Simulation summary

Within DFT (r2SCAN), NiScSi$_2$Zr (space group C2/m, monoclinic) is found to have a shear modulus of 86.5 GPa and a Young's modulus of 216 GPa. Within r2SCAN+rVV10, BaLa2O4 (space group R-3m) is found to have a net moment of 0.0 μB per atom. Li2TiSiO5 (space group P4/nmm) (metal: Li) was studied in DFT (r2SCAN), where its reduction limit against Li equals 1.47 V, its capacity for Li of the first step of reduction equals 79 mAh/g, its oxidation limit against Li equals 3.74 V and its capacity for Li of the first step of oxidation equals 316 mAh/g. Within hybrid DFT (HSE06), As$_2$BaHgMg (space group Pnma, orthorhombic) is found to have a computed least direct gap of 1.02 eV. Within DFT (r2SCAN), OsZr$_3$ (space group I$\bar{4}$2m, tetragonal) is found to have an energy of formation of -0.3 eV per atom. Within DFT (r2SCAN), Au$_2$Ge$_2$NaTh (space group P$\bar{3}$m1, trigonal) is found to have a density of 10.07 g/cm³, an energy above competing phases of 25 meV/atom, a cohesive energy of 4.15 eV/atom and a states at Fermi level of 0.66 per eV per atom. Within DFT (r2SCAN), Rh2Si (space group P-62m) is found to have a volume of 13 Å³ per atom. Within DFT (PBE), Fe$_2$RbTe$_3$ (space group Cmcm, orthorhombic) is found to have a computed band gap of 0.5 eV. Within DFT (r2SCAN), rhombohedral BaCeO$_3$ (space group R$\bar{3}$c, rhombohedral) is found to have a volume of 17 Å³ per atom. In the lab, it shows a volume of 17.32 Å³/atom (diffraction). Within DFT (r2SCAN), CuGa$_6$Th$_2$ (space group Fm$\bar{3}$m, cubic) is found to have an energy of formation of -0.5 eV per atom. Within r2SCAN+U, Co$_2$O$_3$ (space group R$\bar{3}$c, rhombohedral) is found to have a bulk modulus of 276 GPa. Within hybrid DFT (HSE06), SmCuS2 (space group P21/c) (remark: 4f levels left out) is found to have a computed least direct gap of 2.10 eV. Within DFT (r2SCAN), AlLi$_5$O$_4$ (space group P$\bar{4}$m2, tetragonal) is found to have an energy of formation of -2.4 eV per atom. Within GW (G0W0@r2SCAN), K2NaAlF6 (space group Fm-3m) is found to have a computed band gap of 12.3 eV. Within DFT (PBE), half-Heusler GePtTi is found to have an energy of formation of -0.9 eV per atom. Within DFT (r2SCAN), Be6As3P (space group C2) is found to have a net moment of 0.0 μB per atom. Within DFT (PBE), GdN$_2$Nb (space group P6$_3$/mmc, hexagonal) is found to have a density of 9.22 g/cm³, an energy above competing phases of -19 meV/atom, a cohesive energy of 6.67 eV/atom and a states at Fermi level of 0.02 per eV per atom. Within diffusion Monte Carlo on cohesion (with LDA's fixed nodes, against r2SCAN), As$_2$Be$_2$Mg (space group P$\bar{3}$m1, trigonal) is found to have a correction by diffusion Monte Carlo to the cohesive energy of -0.23 eV per atom. Within r2SCAN+rVV10, orthorhombic Ga$_2$Se$_3$ is found to have a computed band gap of 1.1 eV. In the lab, Ga2Se3 (phase not stated) shows a band gap of 1.9 eV. B$_2$BiLuO$_6$ (space group P$\bar{1}$, triclinic) was studied in DFT (PBEsol), where its density equals 7.13 g/cm³. Mg(OH)2 (space group Fdd2) was studied in r2SCAN+rVV10, where its volume equals 7 Å³ per atom. In experiments on Mg(OH)2 (P-3m1), the volume is 8.20 Å³/atom (diffraction). Within DFT (r2SCAN), Mn2SbTe (space group I-42d) is found to have a volume of 31 Å³ per atom. Within DFT (r2SCAN), LiSbYb (space group P$\bar{6}$2m, hexagonal) is found to have a volume of 24 Å³ per atom. RbF·H2O (space group Pnma) was studied in r2SCAN+rVV10, where its energy of formation equals -1.8 eV per atom.